First-principles data

bixbyite-type thulium(III) sulfide; PBE+D3; unit cell dimension a 12.409 Å; vs expt.: a = 12.489 Å (diffraction)